DFT results

HSE06 + SOC gives electrons in Sr3GeO5 (P4/ncc, no. 130) a S (300 K, doping 1e+18 cm⁻³) of -374 μV/K, a S (300 K, doping 1e+19 cm⁻³) of -187 μV/K and a S (300 K, doping 1e+20 cm⁻³) of -56 μV/K.
r2SCAN + SOC predicts that holes in ZnBeTe2 (Pmn21, no. 31) has a (S²σ/τ)_max at room temperature of 5.5 ×10¹⁰ W/(m K² s), a (S²σ/τ)_max at T = 600 K of 17 ×10¹⁰ W/(m K² s) and a (S²σ/τ)_max at T = 900 K of 30 ×10¹⁰ W/(m K² s).
Experiment gives InAs (P63mc) a thermal conductivity of 14 W/(m K) (nanostructure, 70 nm, along c, 295 K, 3-omega on suspended single nanowires). r2SCAN+rVV10 predicts that wurtzite indium arsenide (temp. 300 K) has a phonon thermal conductivity of 24 W/(m K), a κ_lat without phonon-isotope scattering of 24 W/(m K), a lattice thermal conductivity at a grain size of 100 nm of 7.6 W/(m K), a lattice contribution to the thermal diffusivity of 17 mm²/s, a CV per unit volume of 1.40 MJ/(m³ K) and a heat-capacity-weighted anharmonic phonon linewidth as a percentage of frequency of 1.0.
r2SCAN+rVV10 gives Pt2CrSe6 (C2/m, no. 12) a vibrational free energy at 50 K of 29 meV atom⁻¹, a vibrational free energy at 100 K of 25 meV atom⁻¹, a vibrational free energy at 200 K of 5 meV atom⁻¹, a vibrational free energy at 298 K of -25 meV atom⁻¹, a vibrational free energy at 600 K of -163 meV atom⁻¹ and a vibrational free energy at 1000 K of -405 meV atom⁻¹.